Task: estimate the HSE06 result for Cr4N (Fdd2).
Answer: mean density of states in a window of roughly ±0.2 eV centred on EF 0.572 states/eV per atom

Q: What does PBEsol give for Hf2PdNi3Al2 (P-4m2)?
A: The mean density of states in a window of roughly ±0.4 eV centred on EF is 0.635 states/eV per atom.

Task: estimate the PBEsol result for NaP (P212121).
Answer: cell volume per atom 21.1 Å³ per atom
As measured, it has a volume of 21.60 Å³/atom (diffraction).

Q: What does r²SCAN+rVV10 give for germanium replacing phosphorus (Ge_{P}) in PbBiPO5 (P-1) (site fraction 1/6)?
A: The calculated largest Eg near the Fermi energy is 2.972 eV and the calculated energy of the lowest unoccupied state relative to the highest occupied state is 0.439 eV.